Calculated properties

Q: What does HSEsol give for tetragonal YNi2B2C (yttrium nickel borocarbide) (space group I4/mmm, #139)?
A: The Debye temperature is 539 K.
When YNi2B2C (I4/mmm) is measured, the Debye temperature is 533 K (single crystal, calorimetric, from 8 T normal-state data at 3.5-20 K, heat-pulse thermal relaxation calorimetry).

Q: What does r2SCAN+D3 give for B2 MgY (space group Pm-3m, #221)?
A: The formation energy is -0.11 eV per atom.
In the lab, it shows a formation enthalpy of -25.2 kJ/mol (powder).

Q: What does r2SCAN with its own U and V give for spinel zinc cobaltite (DFT+U geometry obtained with the r2SCAN functional)?
A: The calculated band gap is 3.99 eV.
In the lab, ZnCo2O4 (Fd-3m) shows a band gap of 1.3 eV (film, x-ray photoemission and absorption with optical spectroscopy).

Q: What does PBE+D3 give for trirutile nickel tantalate?
A: The volume is 11.4 Å³ per atom.
In the lab, NiTa2O6 (P42/mnm) shows a volume of 11.33 Å³/atom (diffraction).

Q: What does revTPSS give for tetragonal potassium borohydride?
A: The calculated band gap is 6.73 eV.

Task: estimate the r2SCAN+D3 result for LiCAF (LiCAF).
Answer: lattice constant a 4.968 Å and lattice constant c 9.614 Å
Experimentally, LiCaAlF6 (P-31c) has a = 5.008, c = 9.643 Å.

Task: estimate the PBEsol result for orthorhombic AgCd2GaS4 (space group Pmn2_1, #31).
Answer: volume 22.8 Å³ per atom
Measurements on it find a volume of 23.30 Å³/atom (293 K, diffraction).

Task: estimate the optB86b-vdW result for goslarite (ZnSO4·7H2O).
Answer: lattice constant a 6.686 Å, lattice constant b 11.826 Å and lattice constant c 11.972 Å

Q: What does HSEsol give for LiCa3OsO6 (space group R-3c)?
A: The calculated least direct gap is 2.57 eV.

Task: estimate the LDA result for L21 Co2FeSi.
Answer: lattice constant a 5.484 Å
Experiment gives it a = 5.64 Å (L2_1 Heusler, powder X-ray diffraction).

Q: What does HSEsol give for monoclinic LaVO4 (lanthanum vanadate) (space group P2_1/c, #14)?
A: The highest phonon at Γ with LO-TO splitting is 984 cm⁻¹.

Task: estimate the r2SCAN result for rock-salt sodium fluoride (space group Fm-3m, #225) (r2SCAN-D4 optimized structure).
Answer: electronic permittivity 1.82
As measured, it has an electronic permittivity of 1.74.

Task: estimate the PBE+D3 result for rock-salt magnesium oxide (remark: of the electrons alone, at long wavelengths).
Answer: refractive index 1.79 and birefringence 0.000
Measurements on MgO (Fm-3m) find a refractive index of 1.74 (at 589 nm).

Q: What does HSE06 give for cubic double perovskite Ba2O6TaYb?
A: The lattice constant a is 8.396 Å.
Experiment gives it a = 8.39 Å (diffraction).

Q: What does PBE give for tetragonal GdVO4 (gadolinium vanadate) (space group I4_1/amd, #141)?
A: The spin moment of Gd is 6.83 μB.

Q: What does PET-OMAD, harmonic, on a structure that the potential relaxed and DFT didn't give for B1 rubidium bromide?
A: The TO phonon at Γ is 83.9 cm⁻¹.
As measured, it has a zone-centre TO phonon of 88 cm⁻¹ (infrared reflectivity oscillator fit).